Simulation summary

When cubic V (Im-3m, no. 229) (20 GPa) is calculated with DFT (LDA), the electronic DOS in a window of about ±0.2 eV centered on the Fermi energy is 1.603 states/eV per atom, the average v_F is 4.378 10⁵ m/s, the free-carrier plasma energy averaged over all directions is 8.991 eV and the direction-averaged ρλ is 3.182 10⁻¹⁶ Ω m². In experiments on V (Im-3m) at ambient pressure, the plasma energy is 4.9 eV (295 K, Drude fit).

We ran DFT (PBEsol) on trigonal InBSb2 (P3m1, no. 156) (6 GPa) and found that its electronic DOS in a window of about ±0.2 eV centered on the Fermi energy is 0.447 states/eV per atom and its average v_F is 7.760 10⁵ m/s.

We ran DFT (PBE) on rhombohedral Ta2NbMoC4 (R3m, no. 160) and found that its electronic DOS in a window of about ±0.2 eV centered on the Fermi energy is 0.396 states/eV per atom.

We ran DFT (r2SCAN) on hexagonal MoW6Co (P-6m2, no. 187) and found that its electronic DOS in a window of about ±0.2 eV centered on the Fermi energy is 1.055 states/eV per atom, its near-E_F spin polarization is -25.88 % and its maximum local spin moment is 1.649 μ_B.